Simulation summary

According to HSE06 hybrid DFT, the Au-Zn compound Au<sub>4</sub>Zn (space group R-3m, No. 166) has a calculated VBM–CBM gap of 0.00 eV.

According to BEEF-vdW, the (100) surface of Fe2NiGa (space group I4/mmm) (6.9 Å film) has a vacuum work function of 4.62 eV.

At the r2SCAN meta-GGA level, a neutral vacant gallium site (VGa) in Cr-Ga compound CrGa<sub>4</sub> (space group Im-3m, No. 229) (Ga-rich limit, 25-atom supercell) shows an E<sub>f</sub> of 3.25 eV.

At the r²SCAN+D3(BJ) level, a (010) slab of cadmium zinc sulfide CdZnS<sub>2</sub> (space group Pmc2<sub>1</sub>, No. 26) (t<sub>film</sub> = 6.9 Å) shows an ionization energy of 6.10 eV.

According to r2SCAN meta-GGA, arsenic substituting for phosphorus (AsP) in lanthanum platinum tin phosphide LaPt<sub>2</sub>SnP (space group Cmme, No. 67) (site fraction 1/6) has a substitutional energy of 0.24 eV.

According to MACE-MPA-0 (machine-learned potential), neutral tungsten on the niobium site (WNb) (site 2 of 2) in zirconium niobium tungsten carbide Zr<sub>2</sub>Nb<sub>2</sub>WC<sub>5</sub> (space group Cm, No. 8) (30-atom cell, chemical potentials of the pure elements) has an E<sub>f</sub> of 1.01 eV.

At the r2SCAN meta-GGA level, the platinum silver germanide Pt<sub>2</sub>AgGe (space group C2/m, No. 12) shows a cell volume per atom of 16.1 Å³/atom.

As measured, MnFeAs (P-62m) has a = 6.263, c = 3.544 Å (diffraction). According to r2SCAN meta-GGA, the manganese iron arsenide MnFeAs (space group P-62m, No. 189) has a unit-cell parameter a of 6.391 Å, a lattice parameter c of 3.327 Å, a density of 7.862 g/cm3, a mean distance to the closest neighbouring atom of 2.428 Å and a shortest interatomic distance of 2.354 Å.

According to HSE06 hybrid DFT, Ta substituting for Hf in HfZr4N4 (space group I4/m) (1 in 4) (remark: doubtful: it includes the strain energy of another functional's geometry) has a substitutional energy of 0.62 eV.

According to SevenNet-l3i5 (machine-learned potential), ThCr2Si2-type ErFe2Ge2 (space group I4/mmm) has a cell volume per atom of 15.9 Å³/atom.

At the r2SCAN meta-GGA level, a neutral Te-on-W antisite (site 1 of 2) in W2TiMoTe8 (space group Pmm2) (24-atom cell) shows a D(E) averaged from about 0.4 eV below to about 0.4 eV above E<sub>F</sub> of 0.535 states/eV per atom.

According to MACE-MPA-0 (machine-learned potential), CeScSb (space group I4/mmm) has an E<sub>form</sub> of -0.75 eV atom⁻¹.

At the HSE06 hybrid DFT level, Zn substituting for Ge (site 1 of 2) in Pt2Ge (space group P31m) (1 in 18) shows a D(E) averaged from about 0.4 eV below to about 0.4 eV above E<sub>F</sub> of 0.209 states/eV per atom.

According to PET-MAD-S 1.6 (machine-learned potential), the Ta-Rh-Pt compound Ta<sub>5</sub>RhPt<sub>4</sub> (space group P4/mmm, No. 123) has an E<sub>form</sub> of -0.63 eV atom⁻¹.

According to r2SCAN meta-GGA, a neutral vacant titanium site (VTi) (next to 6 Si, 2 Ti and 4 W) in tungsten titanium molybdenum silicide W<sub>2</sub>TiMoSi<sub>4</sub> (space group Pmm2, No. 25) (supercell size: 32 atoms) has a D(E) averaged from about 0.4 eV below to about 0.4 eV above E<sub>F</sub> of 0.425 states/eV per atom.

According to TASK, the (110) surface of Ta5W3 (space group P4/mmm) (11.4 Å film) has a D(E) averaged from about 0.2 eV below to about 0.2 eV above E<sub>F</sub> of 0.764 states/eV per atom.

According to DFT (PBEsol), the magnesium iron germanide MgFe<sub>6</sub>Ge<sub>4</sub> (space group R-3m, No. 166) has an E<sub>form</sub> of -0.15 eV atom⁻¹.

At the DFT (PBEsol) level, CsRbCd2SbAs (space group Imm2) shows a K<sub>0</sub> of 20 GPa.

At the MS-B86bl level, Y<sub>4</sub>AsP<sub>2</sub>Sb (space group Cmmm, No. 65) shows a calculated VBM–CBM gap of 0.00 eV.

According to DFT-LDA, a neutral S-on-Se antisite (next to 1 Hg and 3 Zn) in HgZn3SSe3 (space group P1) (32-atom cell, from the pure elements) (remark: doubtful: it includes the strain energy of another functional's geometry) has an E<sub>f</sub> of -0.20 eV.

According to r2SCAN meta-GGA, carbon substituting for nitrogen (CN) (next to 4 Sc and 2 Y) in yttrium scandium indium nitride Y<sub>2</sub>Sc<sub>3</sub>InN<sub>6</sub> (space group P2/m, No. 10) (site fraction 1/12) has a substitutional energy of 4.00 eV.

At the r²SCAN+rVV10 level, titanium substituting for niobium (TiNb) in Nb-W compound NbW<sub>3</sub> (space group P4<sub>2</sub>/mmc, No. 131) (site fraction 1/8) shows a substitutional energy of -0.09 eV.

At the DFT-LDA level, the cesium chromium telluride CsCrTe<sub>2</sub> (space group R-3m, No. 166) (remark: doubtful: it includes the strain energy of another functional's geometry) shows an E<sub>form</sub> of -0.46 eV atom⁻¹.

At the HSE06 hybrid DFT level, a (11-20) slab of Ta<sub>4</sub>AuC<sub>2</sub>As (space group P-6m2, No. 187) (t<sub>film</sub> = 6.5 Å) (remark: doubtful: it includes the strain energy of another functional's geometry) shows a surface energy per unit area of 2.61 J/m^2.

At the HSE06 hybrid DFT level, the (100) surface of InAlAsSb (space group Pmn21) (10.8 Å film) shows an E<sub>vac</sub> − E<sub>CBM</sub> of 3.66 eV.

At the DFT (PBEsol) level, a neutral oxygen interstitial defect (O<sub>i</sub>) in Ta-Co-Al compound Ta<sub>2</sub>CoAl<sub>3</sub> (space group P6<sub>3</sub>/mmc, No. 194) (36-atom cell, chemical potentials of the pure elements) shows an E<sub>f</sub> of -1.64 eV.

According to r2SCAN meta-GGA, molybdenum substituting for tantalum (MoTa) in Ta<sub>2</sub>O<sub>5</sub> (tantalum pentoxide) (space group Cmmm, No. 65) (25% Mo-doped) (remark: doubtful) has a largest single-site spin moment (m<sub>max</sub>) of 0.577 μB.

At the HSE06 hybrid DFT level, Sc3Te2Se2 (space group C2/m) (remark: doubtful: it includes the strain energy of another functional's geometry) shows an E<sub>form</sub> of -1.68 eV atom⁻¹.

At the r2SCAN meta-GGA level, a neutral vacant antimony site (VSb) (site 1 of 3) in Y<sub>6</sub>AsSb<sub>5</sub> (space group C2/m, No. 12) (36-atom cell, chemical potentials of the pure elements) shows an E<sub>f</sub> of 3.41 eV.

At the MACE-MPA-0 (machine-learned potential) level, neutral phosphorus on the indium site (PIn) (next to 2 P and 2 Sb) in In<sub>2</sub>Ga<sub>8</sub>P<sub>5</sub>Sb<sub>5</sub> (space group Cm, No. 8) (40-atom cell, chemical potentials of the pure elements) shows an E<sub>f</sub> of 1.29 eV.

At the BEEF-vdW level, the Zr-Ag-Zn compound Zr<sub>4</sub>AgZn (space group P4/mmm, No. 123) shows a D(E) averaged from about 0.2 eV below to about 0.2 eV above E<sub>F</sub> of 0.862 states/eV per atom.

At the HSE06 hybrid DFT level, a (001) slab of Ti-In compound Ti<sub>3</sub>In (space group Pmmn, No. 59) (t<sub>film</sub> = 10.5 Å) (remark: doubtful: it includes the strain energy of another functional's geometry) shows a surface energy per unit area of 1.75 J/m^2.